Calculated properties

- Mn₂Fe₃ intermetallic, slab cut parallel to the (100) plane, t_film ≈ 10 Å, surface ∥ parent {211}_cubic: LDA density of states N(E) averaged over approximately EF ± 0.2 eV 1.636 states/eV per atom
- Ru₂FePb intermetallic [#225], (110) surface plane, film thickness 11.0 Å: PBE density of states N(E) averaged over approximately EF ± 0.2 eV 0.983 states/eV per atom, spin polarisation of the electronic states near the Fermi level 25.77 %, maximum atom-resolved spin moment 3.312 μB
- CuAuSn intermetallic [#139], (001) surface plane, film thickness 6.5 Å: PBE (remark: doubtful) density of states N(E) averaged over approximately EF ± 0.2 eV 0.325 states/eV per atom
- TiCo₂Al intermetallic [#123]: PBE density of states N(E) averaged over approximately EF ± 0.2 eV 0.520 states/eV per atom, average vF 3.106 10⁵ m/s, spin polarisation of the electronic states near the Fermi level 50.03 %, maximum atom-resolved spin moment 0.636 μB [observed: TiCo2Al (Fm-3m): ordered moment 0.35 μB (for Co)]
- VW₂Si₆ (vanadium tungsten silicide) [#12], (010) surface plane, film thickness 4.5 Å: PBEsol density of states N(E) averaged over approximately EF ± 0.2 eV 0.671 states/eV per atom
- FeSi-type PtAl, (001) surface plane, film thickness 4.9 Å: PBEsol density of states N(E) averaged over approximately EF ± 0.2 eV 0.406 states/eV per atom
- ε-Cu₃Sn [#59], (100) surface plane, film thickness 8.5 Å: LDA density of states N(E) averaged over approximately EF ± 0.2 eV 0.320 states/eV per atom
- tetragonal CuZr₂, (001) surface plane, film thickness 22.1 Å: PBEsol density of states N(E) averaged over approximately EF ± 0.2 eV 1.095 states/eV per atom
- TaWSe4 [C2/m], sheet, 2 layers: WC density of states N(E) averaged over approximately EF ± 0.2 eV 0.530 states/eV per atom
- C49 zirconium disilicide, (110) surface plane, film thickness 14.3 Å: PBEsol density of states N(E) averaged over approximately EF ± 0.2 eV 0.343 states/eV per atom
- Pd₂GaSb (palladium gallium antimonide) [#31], (100) surface plane, film thickness 3.7 Å: PBEsol density of states N(E) averaged over approximately EF ± 0.2 eV 0.526 states/eV per atom
- GeBi2S2Te2 [R-3m], (10-11) surface, 3.5 Å film: LDA density of states N(E) averaged over approximately EF ± 0.2 eV 0.349 states/eV per atom